## BaPt(BO₃)₂ in R3̄
HSE results
computed least direct gap: 4.16 eV

## LiGaSe2 in I-42d
HSE results
computed least direct gap: 3.16 eV
density: 4.16 g/cm³
energy above competing phases: -86 meV/atom
observed: band gap 3.4 eV (powder, optical band gap); LiGaSe2 (Pna21): density 4.24 g/cm³ (single crystal, calculated from X-ray cell)

## TaI₄Br in Cc
HSE results
computed least direct gap: 2.22 eV

## SrSiN₂ in P2₁/c
HSE results
computed least direct gap: 4.22 eV
observed: optical gap 4.2 eV (roughly, at an unstated temperature)

## Ca₂OsH₆ in Fm3̄m
HSE results
computed least direct gap: 4.00 eV

## RbKPdI₆ in F4̄3m
HSEsol results
computed least direct gap: 0.49 eV
density: 4.82 g/cm³
energy above competing phases: 31 meV/atom

## PHF₂ in Pnma
HSE results
computed least direct gap: 4.75 eV

## NaLi₂AlF₆ in R3
HSE results
computed least direct gap: 10.27 eV

## CuNi₂Sb₂O₆(OH)₄ in P2₁/c
HSE results
computed least direct gap: 3.48 eV

## CrMoCl₆ in R3
HSE results
computed least direct gap: 2.65 eV

## BaZnAs₂ in Imm2
HSE results
computed least direct gap: 0.56 eV

## K2MgFeH6 in Fm-3m
HSE results
computed least direct gap: 3.12 eV

## Na2Tl10O5Cl2 in P2/m
HSE results
computed least direct gap: 1.42 eV

## BiGaO₃ in Cm
HSE results
computed least direct gap: 4.01 eV

## (C₃N₃Cl₃)(CCl₄)₃ in R3m
r2SCAN+D4 results
computed least direct gap: 4.50 eV

## BaSO₄ in C2/c
HSE results
computed least direct gap: 7.75 eV
density: 4.46 g/cm³
energy above competing phases: 40 meV/atom
observed: BaSO4 (barite, Pnma): density 4.4 g/cm³ (from specific gravity)

## double perovskite Cs₂NaScCl₆ in Fm3̄m
r2SCAN+rVV10 results
computed least direct gap: 4.40 eV

## PdF₄ in Pna2₁
HSE results
computed least direct gap: 3.04 eV

## M'-YTaO4 in P2/c
GGA-PBE results
computed least direct gap: 4.44 eV
observed: YTaO4 (C2/c): optical gap 5.0 eV (single crystal, absorption edge from Tauc plots of polarized transmittance)

## CsPaSe₃ in P6₃/mmc
HSE results
computed least direct gap: 1.47 eV

## Rb₂PdI₅ in P4/mmm
HSE results
computed least direct gap: 0.69 eV

## K₂CuFeF₆ in I4/mmm
r2SCAN+U results
computed least direct gap: 0.50 eV

## Sr₂ZnP₂ in Pmmn
HSE results
computed least direct gap: 1.08 eV

## Ra₂NdBiO₆ in C2/m
r²SCAN results
remark: 4f levels left out
computed least direct gap: 2.62 eV

## BaSrBi₂O₆ in R3
HSE results
computed least direct gap: 2.17 eV
density: 7.65 g/cm³
energy above competing phases: 21 meV/atom

## Ba₂SiO₄ in P2₁/m
GGA-PBE results
computed least direct gap: 4.38 eV

## PtRh₂O₄ in I4₁/amd
r²SCAN results
computed least direct gap: 0.23 eV

## MgS2 in Pnnm
r²SCAN results
computed least direct gap: 2.32 eV

## PbSO₄ in Cmcm
GGA-PBE results
computed least direct gap: 3.64 eV

## KAg₂VS₄ in Ama2
HSE results
computed least direct gap: 1.96 eV

## Na₃CoF₆ in P2₁/c, without spin polarization
r2SCAN+U results
computed least direct gap: 3.82 eV

## MoO₃ in Cm, without spin polarization
r2SCAN+U results
computed least direct gap: 2.55 eV
observed: MoO3 (orthorhombic alpha-MoO3, Pnma): smallest direct gap 3.2 eV (nanostructure, diffuse reflectance spectroscopy)